Compound & Symmetry & Case & Functional & Calculated electronic band gap [eV] & experiment \\
\hline
Sc$_{2}$InN$_{3}$ & I4/mmm, tetragonal & -0.5% biaxial strain in the (001) plane & revPBE & 0.62 & - \\
CoPd$_{3}$Si$_{4}$ & Pm, monoclinic & +2.4% biaxial strain in the (001) plane & AM05 & 0.00 & - \\
Pb3P2O8 & C2 & - & hybrid DFT (HSE06) & 4.97 & - \\
fluorite-type SiO$_{2}$ & - & - & HSE06@PBE & 3.68 & SiO2 (amorphous, fused silica): band gap = 9.0 eV (298 K) \\
Ti$_{4}$Pt$_{3}$NiSi$_{8}$ & Pm, monoclinic & +2% uniaxial strain along [001], other dimensions held & DFT (PBE) & 0.00 & - \\
MoSSe & P$\bar{3}$m1, trigonal & - & PBE0@PBE & 1.67 & MoSSe (P3m1): band gap = 1.96 eV (film, 1 layer, 13 K, scanning tunnelling spectroscopy) \\
CsRbW$_{4}$S$_{12}$ & F$\bar{4}$3m, cubic & - & DFT-LDA & 0.00 & - \\
LaGaO3 & P63/mmc & at 3 GPa & DFT (PBE) & 2.81 & LaGaO3 (Pnma) at ambient pressure: band gap = 4.4 eV \\
orthorhombic ZnGeN$_{2}$ & Pna2$_{1}$, orthorhombic & - & PBE0@PBE & 3.86 & band gap = 3.4 eV (vapor-liquid-solid grown, photoluminescence) \\
Hf$_{3}$W$_{3}$Si$_{2}$C$_{4}$ & P3m1, trigonal & - & SCAN & 0.00 & - \\
HfTiS4 & P2/m & - & rev-vdW-DF2 & 0.15 & - \\
hexagonal MoTe$_{2}$ & - & - & GW (G₀W₀@LDA) & 1.07 & band gap = 0.88 eV (2H, 300 K, infrared measurement at ambient conditions) \\